First-principles data

When Th$_3$Ge$_2$ (space group P4/mbm) is calculated with SevenNet-l3i5 (machine-learned potential), the mean atomic volume is 26.8 Å³ per atom. Experimentally, Th3Ge2 (P4/mbm) has a volume of 26.51 Å³/atom (diffraction).

When Rh2PtNi (space group P3m1) is calculated with PET-OMat-S (machine-learned potential), the elastic tensor component C$_{44}$ is 56.74 GPa, the VRH Poisson's ratio is 0.337, the longitudinal wave speed c$_L$ in a polycrystal is 4.947 km/s, the transverse acoustic velocity v$_T$ in polycrystalline form is 2.450 km/s and the elastic-constant Debye temperature T$_D$ is 340.9 K.

We ran PBE on ReMoSSe$_3$ (space group P3m1) (remark: doubtful) and found that its largest local magnetic moment (spin contribution) is 0.398 μ_B.

We ran PBEsol on Al2GaInP4 (space group P-42m) and found that its calculated band gap is 1.45 eV.